K2Na3SiP3 (Pnma): calculated and measured properties

Volume: calculated: r2SCAN+rVV10 24.94 Å³/atom; r2SCAN 25.35 Å³/atom; HSE06+D3 23.47 Å³/atom | lab: 25.05 Å³/atom (diffraction)